DFT results

Task: estimate the PET-OMat-S (machine-learned potential) result for rhombohedral In2Al3P4As (R3m).
Answer: formation energy from the elements -0.41 eV atom⁻¹

Task: estimate the PET-MAD-S 1.6 (machine-learned potential) result for monoclinic In5GaAlAsSb6 (Cm).
Answer: cell volume per atom 32.1 A^3/atom

Q: What does PBEsol give for baddeleyite TiO2 ([100]–[010] shear strain: +3%) (remark: without LO-TO splitting)?
A: The ω_max(Γ) is 784 cm-1.
Measurements on unstrained TiO2 (P42/mnm) find a highest zone-centre phonon of 828 cm⁻¹ (300 K, polarised Raman).

Q: What does r²SCAN give for K2RbSc3S6 (Cm)?
A: The cell volume per atom is 23.6 A^3/atom.

Task: estimate the DD-r²SCANH result for orthorhombic ordered Sc0.5In0.5N (Pmmn) (ε_[001] = -1%, uniaxial).
Answer: computed smallest valence-to-conduction band gap at the same k-point 3.260 eV

Task: estimate the LDA result for Mg3PBr3 (Pm-3m).
Answer: computed band gap Eg 1.30 eV

Task: estimate the r²SCAN+rVV10 result for triclinic TlTeH (P-1) (ε_biax = +0.8% in the (100) plane).
Answer: cell volume per atom 30.0 A^3/atom

Task: estimate the PBEsol0 result for tetragonal CaSe2 (I4/mcm).
Answer: computed band gap Eg 1.87 eV

Q: What does B3LYP give for tetragonal NaLiTeO4 (I-4)?
A: The computed band gap Eg is 4.89 eV.

Q: What does EAM (force field) give for B19 TiPd (Pmma) (remark: without LO-TO splitting)?
A: The ω_max(Γ) is 259 cm-1.

Task: estimate the PBEsol result for orthorhombic NiPd5In2Sn4 (Immm).
Answer: polycrystalline longitudinal elastic wave velocity vl 4.422 km s⁻¹, shear sound speed (polycrystalline) 2.198 km s⁻¹ and Debye temperature from elastic constants 272.7 K

Task: estimate the PBEsol result for Y3Sc2InN6 (P3m1).
Answer: Debye temperature from elastic constants 624.3 K

Task: estimate the r²SCAN-L result for tetragonal Ti4IrAg (P4/mmm).
Answer: D(E) averaged from about 0.2 eV below to about 0.2 eV above EF 0.536 states/eV per atom

Q: What does WC give for tetragonal RbMg4Sb3 (P4/mmm)?
A: The electron effective mass is 0.34 m0.

Task: estimate the PBEsol result for monoclinic Cd3In2GaP3Se3 (Cm).
Answer: reciprocal of the direction-averaged inverse hole effective mass 0.126 m0, GH 25.33 GPa, Young's modulus (Voigt–Reuss–Hill average) 66.75 GPa, highest Γ-point phonon frequency of the simulation cell 343.8 cm-1, mixing enthalpy with respect to R3m CdInPSe and R3m CdGaPSe -2.749 meV/atom and polycrystalline Poisson's ratio ν (Hill average) 0.318

Q: What does LDA give for hexagonal MoVSe4 (P-6m2) (in the unit cell of MoVS4)?
A: The net magnetization is 0.00 μB/atom.